DFT results

When ZrMoSe4 (P-6m2) (on the lattice of ZrMoS4) is calculated with rev-vdW-DF2, the DOS near E_F (about ±0.2 eV) is 0.258 states/eV per atom, the polarization-averaged intraband plasma energy is 1.705 eV, the Drude plasma frequency for light polarized in the basal plane is 2.059 eV, the ω_p ∥ c is 0.494 eV, the orientation-averaged ρλ product is 45.58 10⁻¹⁶ Ω m² and the resistivity–mean free path product in the basal plane is 31.77 10⁻¹⁶ Ω m².
When PdPtGeSi (Pmc2_1, orthorhombic) is calculated with LAK, the DOS near E_F (about ±0.2 eV) is 0.260 states/eV per atom.
We ran DFT (PBE) on Nb2ZrHfSi4 (Pmmm, orthorhombic) (pressurized to 3 GPa) and found that its DOS near E_F (about ±0.2 eV) is 0.494 states/eV per atom.
When CuIn (Imma) (on the lattice of AuIn) is calculated with vdW-DF-C09, the DOS near E_F (about ±0.2 eV) is 0.378 states/eV per atom and the Fermi-surface average of v_F is 9.534 10⁵ m/s.
When TaN (P-6m2) (on the lattice of MoN) is calculated with r2SCAN meta-GGA, the DOS near E_F (about ±0.2 eV) is 0.026 states/eV per atom.
When Cd3Cu3VTi (P4mm, tetragonal) is calculated with DFT (PBE), the DOS near E_F (about ±0.2 eV) is 0.732 states/eV per atom, the spin polarisation in the vicinity of the Fermi level is -10.67 % and the largest local magnetic moment (spin contribution) is 0.439 μB.
We ran MS2 on Heusler AlCu2Zr (Fm-3m, cubic) and found that its DOS near E_F (about ±0.2 eV) is 0.307 states/eV per atom and its Fermi-surface average of v_F is 7.309 10⁵ m/s.
We ran MS2 on WTiSi2 (Pmm2, orthorhombic) and found that its DOS near E_F (about ±0.2 eV) is 0.381 states/eV per atom and its Fermi-surface average of v_F is 6.156 10⁵ m/s.
We ran PBEsol+SOC on SnSi3Ge4 (P3m1, trigonal) and found that its DOS near E_F (about ±0.2 eV) is 0.045 states/eV per atom.
When V4ZrN5 (Immm, orthorhombic) (+2.4% [100] uniaxial strain) is calculated with revTPSS, the DOS near E_F (about ±0.2 eV) is 0.700 states/eV per atom.
We ran DFT (PBEsol) on ZnFe4B4Si (Cmmm, orthorhombic) (nonmagnetic calculation) and found that its DOS near E_F (about ±0.2 eV) is 0.611 states/eV per atom and its ΔE relative to the FM-initialized calculation is 19.84 meV per Fe atom.
When MnP-type iridium monosilicide (Pnma, orthorhombic) (pressurized to 7.5 GPa) is calculated with r2SCAN meta-GGA, the DOS near E_F (about ±0.2 eV) is 0.328 states/eV per atom and the T_m is 2131 K. In experiments on IrSi (Pnma) at ambient pressure, the melting point is 1980 K.
We ran WC on Ag (C2/m) (-2.4% biaxial strain in the (001) plane) and found that its DOS near E_F (about ±0.2 eV) is 0.273 states/eV per atom and its Fermi-surface average of v_F is 13.95 10⁵ m/s.
We ran r2SCAN meta-GGA on WCaO3 (Pm-3m, cubic) (pressurized to 6 GPa) and found that its DOS near E_F (about ±0.2 eV) is 0.309 states/eV per atom.
When MoWNbSi6 (Imm2, orthorhombic) (pressurized to 2 GPa) is calculated with DFT (PBEsol), the DOS near E_F (about ±0.2 eV) is 0.250 states/eV per atom.
When dhcp aluminum (biaxial ε_∥ = +1%, (0001) plane) is calculated with r2SCAN meta-GGA, the DOS near E_F (about ±0.2 eV) is 0.369 states/eV per atom, the Fermi-surface average of v_F is 13.72 10⁵ m/s, the total energy per atom referenced to zero strain is 1.738 meV atom⁻¹ and the average in-plane stress (tensile positive) is 1.768 GPa.